Simulation summary

Compound  Space group  Case  Functional  Remark  Result  experiment
trigonal CuCoHf2Ge2  P3m1, No. 156  -  r²SCAN  -  formation energy -0.58 eV/atom  -
rhombohedral zinc zirconate  R-3, No. 148  -  SevenNet-0 (machine-learned potential)  -  elastic constant C44 23.11 GPa; Poisson's ratio (Hill average) 0.411; longitudinal speed of sound in a polycrystal 5.835 km/s; transverse speed of sound in a polycrystal 2.268 km/s; elastic Debye temperature 333.1 K  -
tetragonal GaAl4Ni  P4/mmm, No. 123  -  PBEsol+DMFT  -  calculated band gap 0.00 eV  -
orthorhombic AlTi2  Immm, No. 71  -  r²SCAN  -  electron-phonon coupling constant λ 0.192; electrons' mean free path at 300 K 8.892 nm  -
trigonal TiCdTeO6  P312, No. 149  -  r²SCAN+D3(BJ)  -  static dielectric constant 15.5  -
hexagonal diamond tin  P63/mmc, No. 194  under biaxial strain of -0.5% in the (0001) plane  GFN1-xTB (tight binding)  -  volume 34.3 Å³/atom  unstrained Sn (I41/amd): volume 27.05 Å³/atom (diffraction)
monoclinic Sn3SiGe4  Pm, No. 6  -  MS-B86bl  -  density of states within about 0.4 eV of the Fermi level 0.075 states/eV per atom  -
trigonal AuGeBi  P3m1, No. 156  -  WC  -  density of states within about 0.2 eV of the Fermi level 0.458 states/eV per atom; mean Fermi velocity 10.92 10⁵ m/s  -
hexagonal CuHgCa2P2  P-6m2, No. 187  -  PET-MAD-S 1.6 (machine-learned potential)  -  lowest optical phonon at the zone centre (negative if imaginary) -63.36 cm⁻¹  -
triclinic ZrTiSSe3  P1, No. 1  -  LDA  -  density of states within about 0.4 eV of the Fermi level 0.260 states/eV per atom  -
tetragonal IrV8  I4/mmm, No. 139  -  GGA-PBEsol  -  volume 13.0 Å³/atom  -
rhombohedral Ga2In2AsP3  R3m, No. 160  at 0.5 gigapascals  WC  -  calculated band gap 0.00 eV  -
rhombohedral ZrSnBr6  R-3, No. 148  -  AM05  -  lowest optical phonon at the zone centre (negative if imaginary) 30.75 cm⁻¹  -
tetragonal AgIr2Cd3  P4/mmm, No. 123  -  GGA-PBEsol  -  lowest optical phonon at the zone centre (negative if imaginary) 77.27 cm⁻¹  -
tetragonal CaLiRbSe2  I-4m2, No. 119  -  PET-OMAD-S (machine-learned potential)  -  volume 29.8 Å³/atom  -
monoclinic CdZn3Sr2O6  C2, No. 5  at the lattice parameters of Ba2Zn3CdO6  SevenNet-l3i5 (machine-learned potential)  -  lowest optical phonon at the zone centre (negative if imaginary) -94.55 cm⁻¹  -
rhombohedral RbCsHCl  R3m, No. 160  -  WC  -  mean electron effective mass 0.50 m_e  -
rhombohedral Al2In3P4Sb  R3m, No. 160  -  GFN1-xTB (tight binding)  -  volume 25.5 Å³/atom  -
CaBiBO4  C2/m  -  LDA  doubtful: it includes the strain energy of another functional's geometry  formation energy -2.54 eV/atom  -
monoclinic Au2AgNaSe2  C2/m, No. 12  -  r²SCAN  -  mean distance from the Na site to its 18 nearest neighbours 3.892 Å  -
cubic Ru3W  Pm-3m, No. 221  -  r²SCAN  -  volume 14.1 Å³/atom  -
trigonal GaSrPO  P3m1, No. 156  at the lattice parameters of BaGaPO  ωB97X  -  calculated smallest direct gap 6.602 eV  -
tetragonal MgAs2  I4122, No. 98  at 3 gigapascals  DD-RSH-CAM  -  calculated band gap 1.46 eV  -
monoclinic Mg3Ca3N4  C2, No. 5  -  HLE16  -  calculated band gap 1.59 eV  -